Computed values

Task: estimate the DFT-HSE06 result for ordered TiS0.25Te1.75 in P3m1, trigonal (constrained to the Mo4STe7 lattice).
Answer: calculated band gap 0.0 eV

Q: What does DFT-HSE06 give for Li2CsTeBr in I4mm, tetragonal?
A: The calculated band gap is 3.5 eV.

Q: What does DFT-HSE06 give for CGe2Si5 in I-42m, tetragonal?
A: The calculated band gap is 0.7 eV.

Task: estimate the AM05 result for IrRuTi4Si4 in C2/m, monoclinic.
Answer: calculated band gap 0.0 eV

Q: What does DFT-PBEsol give for magnesium metastannate in P21/m, monoclinic (-0.8% strain applied along the [010] axis)?
A: The calculated band gap is 2.4 eV.
In experiments on MgSnO3 (phase not stated), the optical gap is 3.38 eV (film, direct allowed, spray-deposited from 1:1 Mg:Sn solution, annealed at 500 C, Tauc plot).

Q: What does DFT-HSE06 give for dititanium carbide in Fd-3m, cubic?
A: The calculated band gap is 0.0 eV.

Task: estimate the M06-HF result for RbCN in Pmmn, orthorhombic (constrained to the KCN lattice).
Answer: calculated band gap 12.9 eV

Task: estimate the BEEF-vdW result for Sc2LaH3At6 in Cm, monoclinic.
Answer: calculated band gap 2.1 eV

Task: estimate the DFT-HSE06 result for ZnBeGe2N4 in I-4, tetragonal (at a pressure of 1.5 GPa).
Answer: calculated band gap 3.9 eV

Q: What does DFT-HSE06 give for magnesium oxide in P42/mnm, tetragonal (-1.5% strain along [110], no Poisson relaxation)?
A: The calculated band gap is 5.1 eV.
In experiments on unstrained MgO (Fm-3m), the band gap is 7.8 eV.

Q: What does TPSSh give for MgLiRbS2 in I-4m2, tetragonal?
A: The calculated band gap is 4.2 eV.

Q: What does DD-r²SCANH+SOC give for GaCsS2-mC16?
A: The calculated band gap is 5.5 eV.